{"formula": "CsHgBiF6", "sg": "P312", "xc": "r2SCAN meta-GGA", "unit cell dimension a [Å]": 6.269, "ρ_calc [g/cm³]": 5.217, "⟨dNN⟩ [Å]": 2.360}
{"formula": "CV2", "sg": "P-3m1", "case": "+1.2% strain applied along the [11-20] axis", "xc": "r2SCAN meta-GGA", "unit cell dimension a [Å]": 2.867, "c-axis length [Å]": 4.484, "ρ_calc [g/cm³]": 5.886, "⟨dNN⟩ [Å]": 1.992, "distance from vanadium to the closest atom in its first coordination shell [Å]": 1.992, "largest V–ligand distance in the first coordination shell [Å]": 2.031, "experiment": "unstrained CV2 (Mo2C type, P-3m1): a = 2.9, c = 4.587 Å, density = 5.75 g/cm³ (x-ray)"}
{"formula": "HfPd", "sg": "P21/m", "xc": "r2SCAN meta-GGA", "unit cell dimension a [Å]": 3.301, "lattice constant b [Å]": 4.347, "c-axis length [Å]": 5.409, "ρ_calc [g/cm³]": 12.80, "⟨dNN⟩ [Å]": 2.769, "lattice parameter β (conventional cell) [deg]": 107.7}
{"formula": "KBrCl2", "sg": "P63/mmc", "xc": "r2SCAN meta-GGA", "unit cell dimension a [Å]": 5.017, "c-axis length [Å]": 14.76, "ρ_calc [g/cm³]": 1.961, "⟨dNN⟩ [Å]": 2.600}
{"formula": "Mn4Al3Si", "sg": "P4/mmm", "case": "+1.5% biaxial strain in the (001) plane", "xc": "DFT (PBEsol)", "unit cell dimension a [Å]": 2.881, "c-axis length [Å]": 11.60, "ρ_calc [g/cm³]": 5.671, "⟨dNN⟩ [Å]": 2.482, "distance from silicon to the closest atom in its first coordination shell [Å]": 2.393, "largest Si–ligand distance in the first coordination shell [Å]": 2.393}
{"formula": "Ca4BiTe2Br", "sg": "I4/mmm", "xc": "r2SCAN meta-GGA", "unit cell dimension a [Å]": 6.339, "c-axis length [Å]": 12.86, "ρ_calc [g/cm³]": 4.526, "⟨dNN⟩ [Å]": 3.143, "mean interatomic distance between tellurium and its 6 nearest neighbouring atoms [Å]": 3.186}
{"formula": "Al4AsS3", "sg": "I4/mmm", "xc": "r2SCAN meta-GGA", "unit cell dimension a [Å]": 5.177, "c-axis length [Å]": 10.34, "ρ_calc [g/cm³]": 3.345, "⟨dNN⟩ [Å]": 2.584, "distance from sulfur to the closest atom in its first coordination shell [Å]": 2.584, "largest S–ligand distance in the first coordination shell [Å]": 2.588}
{"formula": "Ir5Pt3", "sg": "P4/mmm", "case": "under 2.5 GPa", "xc": "r2SCAN meta-GGA", "unit cell dimension a [Å]": 2.734, "c-axis length [Å]": 15.53, "ρ_calc [g/cm³]": 22.11, "⟨dNN⟩ [Å]": 2.695, "distance from iridium to the closest atom in its first coordination shell [Å]": 2.655, "largest Ir–ligand distance in the first coordination shell [Å]": 2.786}
{"formula": "CaMgSb", "sg": "I4/mmm", "xc": "r2SCAN meta-GGA", "unit cell dimension a [Å]": 4.462, "c-axis length [Å]": 16.14, "ρ_calc [g/cm³]": 3.849, "⟨dNN⟩ [Å]": 3.124}
{"formula": "PdS2Cl6", "sg": "P-1", "case": "under 3 GPa", "xc": "HSE06+D3", "unit cell dimension a [Å]": 4.059, "lattice constant b [Å]": 6.638, "c-axis length [Å]": 7.911, "ρ_calc [g/cm³]": 3.136, "⟨dNN⟩ [Å]": 2.087, "distance from chlorine to the closest atom in its first coordination shell [Å]": 1.985}
{"formula": "ordered Ge0.75Si0.25O2", "sg": "P2/m", "xc": "r2SCAN meta-GGA", "unit cell dimension a [Å]": 4.354, "lattice constant b [Å]": 2.827, "c-axis length [Å]": 8.726, "ρ_calc [g/cm³]": 5.783, "⟨dNN⟩ [Å]": 1.835, "lattice parameter β (conventional cell) [deg]": 90.36}
{"formula": "BeHgS2", "sg": "Cm", "case": "under biaxial strain of +0.75% in the (001) plane", "xc": "r2SCAN meta-GGA", "unit cell dimension a [Å]": 12.52, "lattice constant b [Å]": 3.733, "c-axis length [Å]": 6.742, "ρ_calc [g/cm³]": 5.831, "⟨dNN⟩ [Å]": 2.222, "distance from mercury to the closest atom in its first coordination shell [Å]": 2.513}
{"formula": "BaCu2Al", "sg": "R-3m", "case": "+0.75% strain applied along the [0001] axis", "xc": "r2SCAN meta-GGA", "unit cell dimension a [Å]": 4.298, "c-axis length [Å]": 17.33, "ρ_calc [g/cm³]": 5.237, "⟨dNN⟩ [Å]": 2.673, "distance from aluminum to the closest atom in its first coordination shell [Å]": 2.500, "largest Al–ligand distance in the first coordination shell [Å]": 2.500}
{"formula": "tetragonal LaVO4", "sg": "I41/amd", "xc": "DFT (PBEsol)", "unit cell dimension a [Å]": 7.428, "c-axis length [Å]": 6.493, "ρ_calc [g/cm³]": 4.706, "⟨dNN⟩ [Å]": 1.837, "distance from vanadium to the closest atom in its first coordination shell [Å]": 1.714, "largest V–ligand distance in the first coordination shell [Å]": 1.714, "experiment": "a = 7.457, c = 6.548 Å (powder)"}
{"formula": "Ca3CdO4", "sg": "Pmmm", "case": "under biaxial strain of -1% in the (001) plane", "xc": "r2SCAN meta-GGA", "unit cell dimension a [Å]": 3.347, "lattice constant b [Å]": 4.726, "c-axis length [Å]": 6.761, "ρ_calc [g/cm³]": 4.605, "⟨dNN⟩ [Å]": 2.363, "distance from oxygen to the closest atom in its first coordination shell [Å]": 2.362}
{"formula": "InGa2AsSb2", "sg": "P3m1", "xc": "r2SCAN meta-GGA", "unit cell dimension a [Å]": 4.333, "c-axis length [Å]": 10.67, "ρ_calc [g/cm³]": 5.482, "⟨dNN⟩ [Å]": 2.628, "distance from gallium to the closest atom in its first coordination shell [Å]": 2.599, "largest Ga–ligand distance in the first coordination shell [Å]": 2.665}
{"formula": "Ti2Ru", "sg": "I4/mmm", "xc": "r2SCAN meta-GGA", "unit cell dimension a [Å]": 3.076, "c-axis length [Å]": 9.622, "ρ_calc [g/cm³]": 7.181, "⟨dNN⟩ [Å]": 2.643}
{"formula": "CuC2NH2Br", "sg": "P-1", "case": "-1.2% biaxial strain in the (010) plane", "xc": "r²SCAN+D3(BJ)", "unit cell dimension a [Å]": 3.740, "lattice constant b [Å]": 7.011, "c-axis length [Å]": 7.642, "ρ_calc [g/cm³]": 3.300, "⟨dNN⟩ [Å]": 1.445, "distance from hydrogen to the closest atom in its first coordination shell [Å]": 1.082, "experiment": "CuC2NH2Br (P-1): a = 3.901, b = 6.928, c = 7.731 Å (120 K, X-ray diffraction, on the paper's own axes)"}
{"formula": "Hf2TiSe3Te3", "sg": "P3m1", "case": "+1.5% uniaxial strain along [11-20]", "xc": "r²SCAN+D3(BJ)", "unit cell dimension a [Å]": 3.794, "c-axis length [Å]": 19.41, "ρ_calc [g/cm³]": 6.971, "⟨dNN⟩ [Å]": 2.719, "distance from selenium to the closest atom in its first coordination shell [Å]": 2.648, "largest Se–ligand distance in the first coordination shell [Å]": 2.687}
{"formula": "TaPd3", "sg": "Fmmm", "xc": "r2SCAN meta-GGA", "unit cell dimension a [Å]": 5.506, "lattice constant b [Å]": 5.511, "c-axis length [Å]": 8.005, "ρ_calc [g/cm³]": 13.68, "⟨dNN⟩ [Å]": 2.753, "mean interatomic distance between tantalum and its 12 nearest neighbouring atoms [Å]": 2.780}
{"formula": "Ca4AsS2Cl", "sg": "I4/mmm", "xc": "r2SCAN meta-GGA", "unit cell dimension a [Å]": 5.772, "c-axis length [Å]": 11.70, "ρ_calc [g/cm³]": 2.853, "⟨dNN⟩ [Å]": 2.859, "mean interatomic distance between sulfur and its 6 nearest neighbouring atoms [Å]": 2.900}
{"formula": "Zn2SiO4", "sg": "I-42d", "xc": "r2SCAN meta-GGA", "unit cell dimension a [Å]": 7.025, "c-axis length [Å]": 6.450, "ρ_calc [g/cm³]": 4.650, "⟨dNN⟩ [Å]": 1.732, "experiment": "a = 7.007, c = 6.464 Å (diffraction structure refinement); Zn2SiO4 (rhombohedral, R-3): density = 4.2 g/cm³"}
{"formula": "SrAg2Te2", "sg": "Fmmm", "xc": "HSE06 hybrid DFT", "unit cell dimension a [Å]": 4.299, "c-axis length [Å]": 15.13, "ρ_calc [g/cm³]": 6.634, "⟨dNN⟩ [Å]": 3.039, "mean interatomic distance between silver and its 8 nearest neighbouring atoms [Å]": 2.977}
{"formula": "ZnIn2Te2Se2", "sg": "C2", "xc": "HSE06 hybrid DFT", "unit cell dimension a [Å]": 8.393, "lattice constant b [Å]": 12.00, "c-axis length [Å]": 6.032, "ρ_calc [g/cm³]": 5.382, "⟨dNN⟩ [Å]": 2.589, "lattice parameter β (conventional cell) [deg]": 134.0}
{"formula": "La2Ag3Zn", "sg": "Cm", "xc": "r2SCAN meta-GGA", "unit cell dimension a [Å]": 10.91, "lattice constant b [Å]": 4.775, "c-axis length [Å]": 7.335, "ρ_calc [g/cm³]": 7.763, "⟨dNN⟩ [Å]": 2.891, "lattice parameter β (conventional cell) [deg]": 131.7}
{"formula": "Ca2AuAg", "sg": "P4/mmm", "xc": "r2SCAN meta-GGA", "unit cell dimension a [Å]": 5.127, "c-axis length [Å]": 3.666, "ρ_calc [g/cm³]": 6.635, "⟨dNN⟩ [Å]": 3.151}
{"formula": "BiPO4", "sg": "Cmcm", "xc": "HSE06 hybrid DFT", "unit cell dimension a [Å]": 6.994, "lattice constant b [Å]": 6.426, "c-axis length [Å]": 7.222, "ρ_calc [g/cm³]": 6.220, "⟨dNN⟩ [Å]": 1.670, "experiment": "BiPO4 (P21/m): density = 6.323 g/cm³"}
{"formula": "AlB3P2As2", "sg": "P3m1", "case": "under biaxial strain of -1% in the (0001) plane", "xc": "r2SCAN meta-GGA", "unit cell dimension a [Å]": 3.371, "c-axis length [Å]": 11.69, "ρ_calc [g/cm³]": 3.913, "⟨dNN⟩ [Å]": 2.054, "distance from boron to the closest atom in its first coordination shell [Å]": 1.978, "largest B–ligand distance in the first coordination shell [Å]": 2.079}
{"formula": "Pb2CdS2Se", "sg": "Cm", "case": "under biaxial strain of +2% in the (001) plane", "xc": "r2SCAN meta-GGA", "unit cell dimension a [Å]": 18.08, "lattice constant b [Å]": 4.342, "c-axis length [Å]": 4.341, "ρ_calc [g/cm³]": 6.755, "⟨dNN⟩ [Å]": 2.681, "distance from lead to the closest atom in its first coordination shell [Å]": 2.754}
{"formula": "NbMo2RuN4", "sg": "P3m1", "xc": "DFT (PBEsol)", "unit cell dimension a [Å]": 2.873, "c-axis length [Å]": 11.20, "ρ_calc [g/cm³]": 9.166, "⟨dNN⟩ [Å]": 2.125}
{"formula": "YCd2", "sg": "P6/mmm", "xc": "DFT (PBEsol)", "unit cell dimension a [Å]": 4.848, "c-axis length [Å]": 3.448, "ρ_calc [g/cm³]": 7.423, "⟨dNN⟩ [Å]": 2.962}
{"formula": "cesium hexafluorotitanate(IV) (Cs2TiF6)", "sg": "P-3m1", "xc": "r2SCAN meta-GGA", "unit cell dimension a [Å]": 6.206, "c-axis length [Å]": 4.954, "ρ_calc [g/cm³]": 4.298, "⟨dNN⟩ [Å]": 2.163, "experiment": "a = 6.213, c = 5.004 Å (295 K, diffraction), density = 4.1 g/cm³"}